At the GGA-PBEsol level, Sb substituting for Ge (next to 2 Si and 2 Sn) in SnSi3Ge4 in Amm2 (under +2.4% of biaxial strain in the (001) plane, 12.5% Sb) shows a cell length a of 4.105 Å, a b lattice parameter of 8.238 Å, a unit-cell parameter c of 11.34 Å, a mean distance between the dopant and its 4 nearest neighbours of 2.669 Å and a relative change in volume per atom of 1.919 %.
At the GGA-PBEsol level, a N<sub>O</sub> center (site 2 of 2) in ScGa<sub>2</sub>AlO<sub>6</sub> in R3 (with 16.7% nitrogen) shows a cell length a of 5.087 Å, a unit-cell parameter c of 13.50 Å, a mean distance between the dopant and its 4 nearest neighbours of 2.039 Å and a relative change in volume per atom of 2.399 %.
Experiment gives LaRbS2 (R-3m) a = 4.292, c = 22.89 Å (Guinier powder diffraction). According to GGA-PBEsol, LaRbS₂ in #166 has a cell length a of 4.266 Å, a unit-cell parameter c of 22.62 Å, a density of 4.032 g/cc, an average nearest-neighbour interatomic distance of 3.001 Å and a separation of the closest pair of atoms of 2.886 Å.
According to r²SCAN, a P<sub>C</sub> center in ordered Si<sub>1.5</sub>Ge<sub>0.5</sub>C in Imm2 (with 25% phosphorus) has a cell length a of 3.496 Å, a b lattice parameter of 10.35 Å, a unit-cell parameter c of 4.824 Å, a mean distance between the dopant and its 4 nearest neighbours of 2.271 Å and a relative change in volume per atom of 10.81 %.
According to GGA-PBEsol, an In<sub>Sn</sub> center (site 1 of 2) in PdAuSn<sub>8</sub> in C2 (1/24 substitution) has a cell length a of 6.506 Å, a b lattice parameter of 11.52 Å, a unit-cell parameter c of 6.453 Å, a mean distance between the dopant and its 4 nearest neighbours of 2.937 Å and a relative change in volume per atom of -0.153 %.
In the lab, LaOBiS2 (P4/nmm) shows a = 4.065, c = 13.861 Å (tetragonal layered, CeOBiS2 type, 300 K, synchrotron powder XRD). At the PBE+D3(BJ) level, tetragonal LaOBiS<sub>2</sub> shows a cell length a of 4.019 Å, a unit-cell parameter c of 13.90 Å, a density of 6.330 g/cc, an average nearest-neighbour interatomic distance of 2.519 Å and an average spacing between neighboring layers of 13.90 Å.
According to GGA-PBE, InGaPSb in R3m has a cell length a of 4.286 Å and a unit-cell parameter c of 21.42 Å.
According to GGA-PBE, Ti<sub>2</sub>PtNiSi<sub>2</sub> in Pmc2<sub>1</sub> has a cell length a of 3.728 Å, a b lattice parameter of 7.231 Å, a unit-cell parameter c of 6.277 Å, a density of 7.962 g/cc, an average nearest-neighbour interatomic distance of 2.434 Å and a mean separation ⟨d⟩ between platinum and its 12 closest neighbors of 2.718 Å.